Computed values

TaMo₅W₃ in Imm2, orthorhombic by EAM (force field) -> volume 16.0 Å³ per atom
Fe3Co4 in I4/mmm by MACE-MPA-0 (machine-learned potential) -> volume 11.6 Å³ per atom
Mg₃Y₂CuAu in Amm2, orthorhombic by rMS-RPBEl -> volume 23.8 Å³ per atom
LaIrPtSi2 in P4/nmm by PET-OMAD-S (machine-learned potential) -> volume 17.5 Å³ per atom
RuAl8 in I4/mmm by r2SCAN+SOC -> volume 15.2 Å³ per atom
Cu₂VSeS₃ in Cm, monoclinic by rev-vdW-DF2 -> volume 20.9 Å³ per atom
BaBiO₃ (barium bismuthate) in P1̄, triclinic by MACE-MPA-0 (machine-learned potential) -> volume 17.2 Å³ per atom [expt.: BaBiO3 (C2/m): volume 16.42 Å³/atom (diffraction)]
Bi₃Sb₂Se in C2/m, monoclinic by r2SCAN+rVV10 -> volume 30.4 Å³ per atom
Sr₂SiO₄ (strontium orthosilicate) in Fddd, orthorhombic by r2SCAN+D3(BJ)-ATM -> volume 15.0 Å³ per atom
Sr₂LuNbO₆ in P2₁/c, monoclinic by DFT-PBEsol -> volume 13.6 Å³ per atom
NiPtBi₂ in P3̄m1, trigonal by DFT-PBEsol -> volume 20.8 Å³ per atom
LuCuSrSe₃ in Cmcm, orthorhombic by DFT-PBEsol -> volume 22.8 Å³ per atom
ordered In₀.₇₅Ga₀.₂₅Sb in Fmm2, orthorhombic by DFT-r2SCAN -> volume 33.5 Å³ per atom
Cs₂BaCdAs₂ in P4̄m2, tetragonal by B3LYP -> volume 41.0 Å³ per atom
CoRuCu₁₆ in C2/m, monoclinic by DFT-PBEsol -> volume 11.4 Å³ per atom
Al₂PbBr₆ in R3, rhombohedral by r2SCAN+D3(BJ) -> volume 33.4 Å³ per atom
Ti₄MoWP₄ in P4/m, tetragonal by BLYP -> volume 15.0 Å³ per atom
FeSeO₄ (iron(II) selenate) in Pmn2₁, orthorhombic by DFT-HSE06 (remark: not the ground state) -> volume 12.3 Å³ per atom
InS in R-3m by HSE06+D3 -> volume 27.1 Å³ per atom [expt.: InS (Pnnm): volume 23.29 Å³/atom (diffraction)]
AgAu3In4O8 in R-3m by r2SCANh -> volume 14.6 Å³ per atom
MgFeO₂ in P4/mmm, tetragonal by mBEEF -> volume 9.6 Å³ per atom
ScCuSe₂ in C2/m, monoclinic by PET-OMAD-S (machine-learned potential) -> volume 20.0 Å³ per atom
NiAgCu₂In₂ in P3m1, trigonal by DFT-PBEsol -> volume 15.1 Å³ per atom
Pd₄P in I4₁/a, tetragonal by PET-OMAD-S (machine-learned potential) -> volume 14.5 Å³ per atom
Be2ZnHgS4 in Pm by PBEsol+D3 -> volume 17.3 Å³ per atom
Cs₃KTa₃BiO₁₂ in R3̄m, rhombohedral by MACE-MPA-0 (machine-learned potential) -> volume 14.8 Å³ per atom
LuScCu₂O₂Se₂ in P4mm, tetragonal by SevenNet-0 (machine-learned potential) -> volume 15.3 Å³ per atom
SrRu₂Ge₂ in Fddd, orthorhombic by PET-MAD-S 1.6 (machine-learned potential) -> volume 20.4 Å³ per atom
Ca₂HfO₄ in Pbam, orthorhombic by SOGGA11 -> volume 13.7 Å³ per atom
Ru₃Ga in P6₃/mmc, hexagonal by HISS -> volume 13.3 Å³ per atom
SrTiF₆ (strontium hexafluorotitanate) in R3̄m, rhombohedral by DFT-HSE06 -> volume 13.2 Å³ per atom
Sb2Ga2STe3Se2 in Cm by r2SCAN+D3(BJ) -> volume 27.1 Å³ per atom